Computed values

Crystal, Space group, Case, Functional, Cell volume per atom [Å^3/atom], observed
fcc palladium, -, -0.8% (110) biaxial strain, PET-OMat-S (machine-learned potential), 15.2, unstrained Pd (Fm-3m): volume = 14.71 Å³/atom (diffraction)
Ti2SiO6, P-31m, -, HSE06, 9.1, -
tetragonal BeCd4S5, I-4m2, -, PBEsol, 22.3, -
tetragonal Sc3MgGa2, P4/mmm, -, HSEsol, 19.5, -